Calculated properties

With r²SCAN, we obtain for Sn2Ge2SeSTe2 in Pc, monoclinic (superlattice with a 2 + 2 repeat) (remark: doubtful) a reciprocal of the direction-averaged inverse hole effective mass of 0.210 m0.
With rev-vdW-DF2, we obtain for ZrTiSe2H2Br2 in R3m, rhombohedral (superlattice with a 1 + 1 repeat) a reciprocal of the direction-averaged inverse hole effective mass of 0.965 m0.
Calculations on LiTlCl4 in C2/m with rev-vdW-DF2 (remark: doubtful) yield a reciprocal of the direction-averaged inverse hole effective mass of 1.368 m0.
With HSE, we obtain for Cd2HgSe2Te in Imm2, orthorhombic a reciprocal of the direction-averaged inverse hole effective mass of 0.163 m0.
Calculations on Cd4MgHgSe4Te2 in Pmm2, orthorhombic (superlattice with a 1 + 1 repeat) with PBEsol+D3 yield a reciprocal of the direction-averaged inverse hole effective mass of 0.210 m0.
Calculations on Ba2AlGaSn2H2 in P3m1, trigonal (superlattice with a 2 + 2 repeat) with HSE yield a reciprocal of the direction-averaged inverse hole effective mass of 0.144 m0.
Calculations on KNaIn2As2 in P2_1/m, monoclinic (superlattice with a 2 + 2 repeat) with DFT-LDA (remark: doubtful: the gap is so narrow that the bands may be inverted) yield a reciprocal of the direction-averaged inverse hole effective mass of 0.775 m0.
Calculations on Sr2OTe in P4/nmm, tetragonal with HSE yield a reciprocal of the direction-averaged inverse hole effective mass of 0.718 m0.
Calculations on B4SbAsP2 in Pm (2 + 2 superlattice) with GGA-PBEsol (remark: doubtful: the gap is so narrow that the bands may be inverted) yield a reciprocal of the direction-averaged inverse hole effective mass of 0.340 m0.
In the lab, ZnS (P63mc) shows a hole mass of 0.49 m_e (in the basal plane, top), a shear modulus of 33.3 GPa (single crystal), a Young's modulus of 87.3 GPa (single crystal), a C11 of 131.2 GPa, a C12 of 59 GPa (single crystal, ultrasonic) and a C13 of 50.9 GPa. With r²SCAN, we obtain for hexagonal ZnS a reciprocal of the direction-averaged inverse hole effective mass of 0.497 m0, a shear modulus (VRH average) of 35.23 GPa, an isotropic Young's modulus in the Voigt–Reuss–Hill (VRH) scheme of 91.90 GPa, an elastic modulus C11 of 127.7 GPa, an elastic modulus C12 of 58.93 GPa and an elastic modulus C13 of 44.84 GPa.
With GGA-PBEsol, we obtain for SiGeO4 in P2_1, monoclinic (superlattice with a 2 + 2 repeat) (remark: doubtful) a reciprocal of the direction-averaged inverse hole effective mass of 2.728 m0.
With HSEsol, we obtain for CsKBa2Sb2 in P-6m2, hexagonal (superlattice with a 2 + 2 repeat) a reciprocal of the direction-averaged inverse hole effective mass of 0.176 m0, a shear modulus (VRH average) of 15.89 GPa, an isotropic Young's modulus in the Voigt–Reuss–Hill (VRH) scheme of 39.25 GPa, a Hill-averaged Poisson ratio of 0.235, an aggregate compressional wave velocity VP of 3.063 km/s and a speed of sound (shear waves, polycrystal) of 1.803 km/s.